Calculated properties

β-GaSe (space group P63/mmc), sheet, 3 layers; PBE0@PBE; computed bandgap energy 2.69 eV [measured: GaSe (P63/mmc): band gap = 2.3 eV (film, 3 layers, 77 K, scanning tunnelling spectroscopy)]
RhO2 (space group P42/mnm), (110) surface, 6.3 Å slab; r2SCAN; computed bandgap energy 0.00 eV
NbMoSe4 (space group Pmma), sheet, 1 layer; PBE+D3(BJ); computed bandgap energy 0.00 eV
CdTeMoO6 (space group P-421m), nanosheet, thickness of 2 layers; PBE+D3(BJ); computed bandgap energy 3.11 eV [measured: bulk CdTeMoO6 (tetragonal, P-421m): band gap = 3.59 eV]
β-Sn3N4, (0001) surface, 3.4 Å slab; BLYP; computed bandgap energy 1.19 eV [measured: bulk Sn3N4 (γ, spinel, Fd-3m): band gap = 1.55 eV]
Pb2Sn2S3O, sheet; PBEsol; computed bandgap energy 1.72 eV
WS2 (space group P63/mmc), nanosheet, thickness of 2 layers; LDA; computed bandgap energy 1.29 eV [measured: WS2 (P63/mmc): band gap = 2.21 eV (few layers, 2 layers, 300 K, localized electric force microscopy)]
Y2Sc2InN5 (space group I4/mmm), (110) surface, 4.7 Å film; LDA; computed bandgap energy 0.32 eV